DFT results

crystal  symmetry  system  functional  remark  result  expt.
Co2 Mg1 Ta1  P4/mmm  (001) plane strained biaxially by +1.6%, remaining dimensions unchanged  PBEsol+DMFT  -  largest screened d-shell local moment in the paramagnetic phase 0.364 μ_B; largest instantaneous d-shell magnetic moment 1.444 μ_B; m*/m_band 1.654  -
Mo4 W5  I4/mmm  (100) plane strained biaxially by -3%, remaining dimensions unchanged  DFT (r2SCAN)  -  lowest zone-center optical phonon frequency (negative if imaginary) 131.5 cm⁻¹  -
Au1 Ca3 Ir2  P4/mmm  -  DFT-PBEsol  -  calculated density 9.708 g/cm3; nearest-neighbor distance averaged over all atoms 2.927 Å; cell length a 3.278 Å; c-axis length 11.17 Å; average of the 8 shortest interatomic distances from the Ir site 2.914 Å  -
Mg5InGa  P4/mmm  -  hybrid DFT (HSE06)  doubtful: it includes the strain energy of another functional's geometry  enthalpy of formation -0.06 eV per atom  -
SrPt3Ga2  P6/mmm  -  rSCAN  -  density of states within about 0.2 eV of the Fermi energy 0.238 states/eV per atom  -
N1 Nb2 Ru1  P6̄m2  -  r2SCAN+rVV10  -  mean atomic volume 13.4 A^3/atom  -
Cd1 Cl2 Tl2  I4/mmm  -  PET-MAD-S 1.6 (machine-learned potential)  -  mean atomic volume 36.5 A^3/atom  -
InHBr  C2/m  -  DFT-PBEsol  -  mean atomic volume 28.8 A^3/atom  -
Si1 Te4 Zn2  I4̄2m  -  DFT-PBEsol  -  enthalpy of formation -0.22 eV per atom  -
hexagonal GaP  -  (112̄0)-plane biaxial strain: -1.5%  hybrid DFT (HSE06)  -  theoretical lowest direct bandgap 2.059 eV  GaP (P63mc): band gap = 2.19 eV (nanostructure, film, 10 K, photoluminescence excitation)
Au1 Rb1  Fm3̄m  using the CsAu cell parameters  LC-ωPBE  without LO-TO splitting  top zone-centre optical mode 45 cm⁻¹  -
FrBrCl  C2/m  at 3 GPa  DFT-PBEsol  -  theoretical energy gap 2.39 eV  -